First-principles data

With PBE+D3(BJ), we obtain for TlAg [Pm-3m] an incompressibility of 53 GPa.

With MACE-MPA-0 (machine-learned potential), we obtain for FeCoNi [Imm2, no. 44] an incompressibility of 172 GPa. In the lab, FeCoNi (alloy, Fm-3m) shows a bulk modulus of 177 GPa (from single-crystal sound velocities).

With SevenNet-0 (machine-learned potential), we obtain for Ag<sub>3</sub>SbO<sub>4</sub> [P-43n, no. 218] an incompressibility of 73 GPa.

Calculations on IrCo<sub>3</sub>Si<sub>4</sub> [R3, no. 146] with MACE-MPA-0 (machine-learned potential) yield an incompressibility of 252 GPa.

Calculations on Pt<sub>2</sub>NiCu<sub>9</sub> [P4/mmm, no. 123] with MACE-MPA-0 (machine-learned potential) yield an incompressibility of 153 GPa.

With GGA-PBE, we obtain for Ba<sub>2</sub>FeTaO<sub>6</sub> [P4/mmm, no. 123] an incompressibility of 135 GPa.

With PET-MAD-S 1.6 (machine-learned potential), we obtain for TiNbSi<sub>4</sub> [F222, no. 22] an incompressibility of 147 GPa.

Calculations on HfTi2N3 [P-3m1] with GGA-PBEsol yield an incompressibility of 286 GPa.

With GGA-PBEsol, we obtain for Sr<sub>2</sub>ZrSnO<sub>6</sub> [P4/mmm, no. 123] an incompressibility of 162 GPa.

Calculations on HfGeSi<sub>4</sub>N<sub>8</sub> [I-4, no. 82] with PET-MAD-S 1.6 (machine-learned potential) yield an incompressibility of 227 GPa.

With GFN1-xTB (tight binding), we obtain for Hf<sub>2</sub>Ti<sub>5</sub>N<sub>7</sub> [C2/m, no. 12] an incompressibility of 217 GPa.

Calculations on Cd<sub>3</sub>ZnSe<sub>2</sub>S<sub>2</sub> [Pmm2, no. 25] with Stillinger-Weber (force field) yield an incompressibility of 63 GPa.

Calculations on MgInAl<sub>10</sub> [C2/m, no. 12] with MACE-MPA-0 (machine-learned potential) yield an incompressibility of 72 GPa.

Calculations on TiSnSe<sub>4</sub> [P-3m1, no. 164] with LDA yield an incompressibility of 41 GPa.

With GGA-PBE, we obtain for Sb<sub>2</sub>STe<sub>2</sub> [C2/m, no. 12] an incompressibility of 14 GPa.

With PET-OMat-S (machine-learned potential), we obtain for Ag<sub>5</sub>Hg [P3m1, no. 156] an incompressibility of 76 GPa.

With MACE-MPA-0 (machine-learned potential), we obtain for BaSc<sub>2</sub>ZrO<sub>6</sub> [Pmc2<sub>1</sub>, no. 26] an incompressibility of 149 GPa.

Calculations on Pt<sub>4</sub>NiPd<sub>3</sub>Si<sub>8</sub> [Pm, no. 6] with PET-OMat-S (machine-learned potential) yield an incompressibility of 158 GPa.

With GGA-PBEsol, we obtain for Cu<sub>3</sub>Ir [Pm-3m, no. 221] an incompressibility of 217 GPa.

With PET-OMat-S (machine-learned potential), we obtain for AgCu<sub>5</sub>Sn<sub>2</sub> [Amm2, no. 38] an incompressibility of 97 GPa.

With GGA-PBEsol, we obtain for Ni2AsBi [P-6m2] an incompressibility of 125 GPa.

With GGA-PBE, we obtain for SnGeSeTe [R3m, no. 160] an incompressibility of 33 GPa.

Calculations on BaSrAu4O8 [I-4] with MACE-MPA-0 (machine-learned potential) yield an incompressibility of 83 GPa.

Calculations on In<sub>2</sub>PBr [Pmn2<sub>1</sub>, no. 31] with PBE+D3(BJ) yield an incompressibility of 18 GPa.

With revPBE+D3(BJ), we obtain for MgCdO<sub>2</sub> [P4/mmm, no. 123] an incompressibility of 140 GPa.

Calculations on Si4Sn3Ge [P-43m] with PET-OMAD-S (machine-learned potential) yield an incompressibility of 61 GPa.

Calculations on Al<sub>7</sub>InGa<sub>2</sub>As<sub>4</sub>Sb<sub>6</sub> [Pm, no. 6] with PET-MAD-S 1.6 (machine-learned potential) yield an incompressibility of 56 GPa.

With PET-MAD-S 1.6 (machine-learned potential), we obtain for In4AsPN2 [P-42m] an incompressibility of 88 GPa.

Calculations on BN [F-43m, no. 216] with LDA yield an incompressibility of 394 GPa. Measurements on it find a bulk modulus of 377 GPa (c-BN).

With PET-MAD-S 1.6 (machine-learned potential), we obtain for Hf3ZrNb4N8 [P-6m2] an incompressibility of 238 GPa.

Calculations on InGa<sub>4</sub>As<sub>5</sub> [I-4, no. 82] with GGA-PBEsol yield an incompressibility of 68 GPa.

Calculations on VMoW2O10 [Cm] with MACE-MPA-0 (machine-learned potential) yield an incompressibility of 154 GPa.